First-principles data

With r2SCAN+rVV10, we obtain for KLaO2 (R-3m) a theoretical bandgap energy of 4.18 eV.
With r2SCAN+rVV10, we obtain for MgZnAs2 (C2/m) a bulk modulus of 65 GPa.
With hybrid DFT (HSE06), we obtain for O9Ta4 (C2/c) an atomic volume of 11.9 Å³/atom.
With DFT (r2SCAN), we obtain for MgPdSn (F-43m) a ΔH_f of -0.55 eV/atom.
Calculations on O4RhTa (P2/c) with DFT (r2SCAN) yield an atomic volume of 11.2 Å³/atom.
Calculations on K3O (P63/mcm) with r2SCAN+rVV10 yield a ΔH_f of -0.86 eV/atom.
Calculations on O5SiSr3 (P4/ncc) with PBEsol ΔSCF, scaled to measurement yield a predicted lowest Ce³⁺ 4f → 5d excitation energy of 2.88 eV.
When O5V2 (Pmmn) is measured, the volume is 12.91 Å³/atom (diffraction). With r2SCAN+U+rVV10, we obtain for high-pressure delta-O5V2 an atomic volume of 10.1 Å³/atom.
Calculations on BaF6Hf (R-3) with DFT (r2SCAN) yield a magnetization M of 0.00 Bohr magnetons per atom.
With DFT (r2SCAN), we obtain for BaI3Tl (Pnma) a ΔH_f of -1.55 eV/atom.
Calculations on RuSn (P213) with DFT (r2SCAN) yield a magnetization M of 0.00 Bohr magnetons per atom.
With hybrid DFT (HSE06), we obtain for Mg2O4Pt (P4122) a theoretical minimum direct band gap of 3.73 eV.
With DFT (r2SCAN), we obtain for Al2NZr3 (P4132) (remark: the magnetic order is undecided) a magnetization M of 0.09 Bohr magnetons per atom.
With r2SCAN+rVV10, we obtain for Al5Ga4Sb9 (I-4m2) a calculated density of 4.82 g/cm^3, a decomposition energy (negative if stable) of 3 meV per atom and a cohesive energy of the solid of 3.33 eV/atom.
With RPBE, we obtain for the (110) surface of Nb5Se4 (I4/m) a H adsorption energy (RPBE) of 0.26 eV, a *OH adsorption energy ΔE from RPBE of -0.55 eV and a RPBE adsorption energy of H relative to that of OH of 0.81 eV.
Calculations on Co4NiPt4 (C2/m) with DFT (r2SCAN) yield a largest site-resolved magnetic moment of 2.16 μB, a J_s of 1.00 T, a magnitude of the spin polarization at the Fermi level of 60 % and a min(E_non-FM) − E_FM of 33 meV per magnetic atom.
Calculations on TaIr4Sn (I4/mmm) with DFT (r2SCAN) yield a theoretical bandgap energy of 0.00 eV.
With hybrid DFT (HSE06), we obtain for Zn38PdO40 (P3m1) a theoretical bandgap energy of 2.45 eV.
Calculations on Ni4B3 (C2221) with DFT (r2SCAN) yield a bulk modulus of 263 GPa.
With DFT (r2SCAN), we obtain for CaNb3O6 (P6322) a theoretical bandgap energy of 0.00 eV.
Calculations on IrLaRuSi2 (P4/nmm) with DFT (r2SCAN) yield a shear modulus G of 52.7 GPa and an E-modulus of 143 GPa.
With DFT (r2SCAN), we obtain for Ni2P2Sc (P-3m1) an atomic volume of 14.3 Å³/atom.
Calculations on the (211) surface of Ag5Bi4S5Se4 (I4/mmm) with r2SCAN+rVV10 yield a WF of 4.70 eV.
Calculations on InLiS3SeZn2 (P2/m) with r2SCAN+rVV10 yield a magnetization M of 0.00 Bohr magnetons per atom.